Computed values

As measured, KTaO3 (Pm-3m) has a formation enthalpy of -1408 kJ/mol (perovskite, powder, calorimetry).
Task: estimate the PBE result for cubic KTaO₃.
Answer: energy of formation -2.66 eV per atom

Task: estimate the PBE result for hexagonal YScO₃ (P6₃/mmc).
Answer: energy of formation -3.56 eV per atom

Task: estimate the PBE result for NbCr2RuCN (Pm) (2 + 2 superlattice) (remark: doubtful: a missing or small moment may come from starting with too little spin, or none).
Answer: energy of formation -0.10 eV per atom

Q: What does PBE give for rhombohedral MnCoRu₂O₆ (R3) (1/1 SL) (remark: not the ground state; doubtful)?
A: The energy of formation is -1.01 eV per atom.

When AlSb (F-43m) is measured, the formation enthalpy is -50.4 kJ/mol (zincblende, 298.15 K).
Q: What does PBE give for AlSb (F-43m)?
A: The energy of formation is -0.17 eV per atom.

Task: estimate the PW91 result for anti-Ruddlesden-Popper Ca₄P₂O (remark: doubtful: it includes the strain energy of another functional's geometry).
Answer: energy of formation -1.81 eV per atom

Q: What does r²SCAN give for tetragonal Li₂MgAg (P4/mmm) (1/1 SL)?
A: The energy of formation is -0.12 eV per atom.

Task: estimate the r²SCAN result for rhombohedral SnGe₃Te₂Se₂ (R3m) (2/2 SL).
Answer: energy of formation -0.15 eV per atom

Q: What does PBEsol give for orthorhombic HfV₂TiSi₈ (Amm2)?
A: The energy of formation is -0.50 eV per atom.

Task: estimate the PBEsol result for AlInGa2Sb4 (P3m1) (2 + 2 superlattice).
Answer: energy of formation -0.08 eV per atom

Task: estimate the LDA result for monoclinic HfZrNb₂Se₈ (P2/m) (remark: doubtful: it includes the strain energy of another functional's geometry).
Answer: energy of formation -1.10 eV per atom

Q: What does r2SCAN+rVV10 give for Co6NiPd (Pmn21) (2 + 2 superlattice) (remark: doubtful: it includes the strain energy of another functional's geometry)?
A: The energy of formation is 0.04 eV per atom.